Compound	Space group	System	lab value	Functional	Remark	Result
LuScSi	I4/mmm, #139	(001)-plane biaxial strain: -1%	-	DFT-r2SCAN	-	density of electronic states g(E) within roughly 0.2 eV on either side of the Fermi level 1.009 states/eV per atom; E$_{strained}$ − E$_{unstrained}$ 2.891 meV/atom; mean in-plane stress (negative in compression) -1.753 GPa
Mg$_{3}$Cu$_{3}$Sb$_{4}$	P-43m, #215	-	-	DFT-r2SCAN	-	density of electronic states g(E) within roughly 0.2 eV on either side of the Fermi level 0.414 states/eV per atom
Ti$_{3}$V$_{2}$Hf$_{3}$	Immm, #71	12 GPa	-	WC	-	density of electronic states g(E) within roughly 0.2 eV on either side of the Fermi level 1.645 states/eV per atom
CaAu5Si2	Immm	-0.5% uniaxial strain along [010]	-	DFT-PBEsol	-	density of electronic states g(E) within roughly 0.2 eV on either side of the Fermi level 0.319 states/eV per atom; E$_{strained}$ − E$_{unstrained}$ 0.221 meV/atom; uniaxial stress (tension positive) -0.769 GPa
Rb$_{2}$MnBr$_{4}$	Fmmm, #69	uniaxial strain ∥ [001]: -1%	-	BLYP	-	largest single-site spin moment (m$_{max}$) 4.463 μ_B
AgZnGaS3	Cm	-2% biaxial strain in the (001) plane	-	DFT-HSE06	-	distance from zinc to the furthest atom in its first coordination sphere 2.390 Å
IrNi$_{5}$	Cmmm, #65	-	-	PET-OMat-S (machine-learned potential)	-	modulus of rigidity (Hill average) 94.76 GPa; VRH-averaged elastic modulus E 247.7 GPa; Voigt-Reuss-Hill Poisson ratio ν$_{VRH}$ 0.307; polycrystalline longitudinal sound velocity 5.396 km s⁻¹; aggregate shear-wave velocity V$_{S}$ 2.847 km s⁻¹; θ$_{D}$ from elastic constants 419.9 K
α-TiPt	-	-	TiPt (Pm-3m): volume = 16.26 Å³/atom (diffraction)	MACE-MPA-0 (machine-learned potential)	-	volume per atom 16 Å³ per atom
V2SSe3	Pmm2	-	-	rVV10	-	mass density 5.064 g/cm3; average distance from each atom to its closest neighbor 2.475 Å; lattice parameter along the a axis 3.335 Å; lattice parameter b 12.62 Å; c 5.777 Å; average of the 6 shortest interatomic distances from the V site 2.490 Å
Gd$_{3}$O	P6$_{3}$22, #182	-	-	DFT-PBEsol	-	calculated bandgap energy 0.0 eV
RbBrCl$_{2}$	R-3m, #166	(0001)-plane biaxial strain: +1%	-	GW (G0W0@PBE)	-	calculated lowest direct band-gap energy E$_{dir}$ 5.317 eV
PdBi$_{2}$F$_{12}$	P-1, #2	-	-	vdW-DF-cx	-	calculated bandgap energy 0.0 eV
Y$_{3}$Zn$_{4}$Al$_{2}$	C2/m, #12	-	-	DFT-r2SCAN	-	E$_{f}$ -0.5 eV/atom
BaBiF$_{6}$	R-3m, #166	8 GPa	-	DFT-PBEsol	-	volume per atom 14 Å³ per atom
PbCdS$_{2}$	P3m1, #156	1 GPa	-	DFT-r2SCAN	-	calculated bandgap energy 1.4 eV
Ca$_{3}$GeSe$_{4}$	P4/mmm, #123	with the lattice vectors of Ca$_{3}$SnSe$_{4}$	-	MACE-MPA-0 (machine-learned potential)	-	compression modulus 42 GPa
C$_{10}$H$_{12}$O$_{8}$	P-1, #2	3 GPa	-	BLYP+D3	-	hole effective mass (harmonic mean over directions) 3.986 mₑ
Nb$_{5}$WMn$_{4}$	P4/mmm, #123	-	-	PET-OMat-S (machine-learned potential)	-	C$_{44}$ 59.92 GPa; Voigt-Reuss-Hill Poisson ratio ν$_{VRH}$ 0.334; polycrystalline longitudinal sound velocity 5.747 km s⁻¹; aggregate shear-wave velocity V$_{S}$ 2.866 km s⁻¹; θ$_{D}$ from elastic constants 387.5 K
Co$_{3}$Pd	Pmmn, #59	-	-	HSEsol	-	calculated bandgap energy 0.0 eV
YMn3In9	C2/m	-	-	SevenNet-0 (machine-learned potential)	without LO-TO splitting	top zone-centre optical mode 195 1/cm
BSe	R-3m	-	-	HSE03	-	calculated lowest direct band-gap energy E$_{dir}$ 3.805 eV; hole effective mass (harmonic mean over directions) 0.596 mₑ
ZrMnZn$_{3}$Hg	R3m, #160	uniaxial strain ∥ [0001]: +0.8%	-	AM05	-	density of electronic states g(E) within roughly 0.2 eV on either side of the Fermi level 0.489 states/eV per atom; spin polarization around the Fermi energy -32.41 %; largest single-site spin moment (m$_{max}$) 2.470 μ_B
Ca$_{3}$SnF$_{2}$	Cmcm, #63	1.5 GPa	-	N12-SX	-	calculated lowest direct band-gap energy E$_{dir}$ 1.398 eV
NiMo$_{7}$	P4/mmm, #123	-	-	EAM (force field)	without LO-TO splitting	top zone-centre optical mode 284 1/cm
Cd$_{5}$S$_{4}$Se	I4/m, #87	uniaxial strain ∥ [001]: -2%	-	DFT-r2SCAN	-	E$_{onset}$ (α = 10 μm⁻¹) 2.801 eV; reflectivity at 589 nm 27.67 %; index of refraction n for 589 nm light 3.220; k (589 nm) 0.017; index of refraction n for 193 nm light 1.560; k (193 nm) 1.882
PdTe$_{5}$	C2/m, #12	(001)-plane biaxial strain: -1%	-	rSCAN	-	density of electronic states g(E) within roughly 0.2 eV on either side of the Fermi level 0.161 states/eV per atom
Cs$_{2}$CeBr$_{6}$	P-3m1, #164	-	-	DD-r2SCANH	-	calculated lowest direct band-gap energy E$_{dir}$ 3.962 eV
TaMo2Ni	R-3m	-	-	HSEsol	-	density of electronic states g(E) within roughly 0.2 eV on either side of the Fermi level 0.624 states/eV per atom; mean magnitude of the group velocity on the Fermi surface 4.959 10⁵ m/s
LiLu$_{2}$FeO$_{6}$	R-3, #148	120-degree spiral spin configuration	-	r2SCANh	-	net magnetic moment μ 0.0 μ_B/atom
EuFCl	P4/nmm, #129	uniaxial strain ∥ [001]: +1%	-	DFT-PBEsol	-	average transverse strain -0.344 %
CdMg$_{3}$Se$_{4}$	I-42m, #121	-	-	DFT-HSE06	-	volume per atom 27 Å³ per atom
Ru2RhCo4Ni	P4/mmm	-	-	DFT-r2SCAN	doubtful; without LO-TO splitting	top zone-centre optical mode 243 1/cm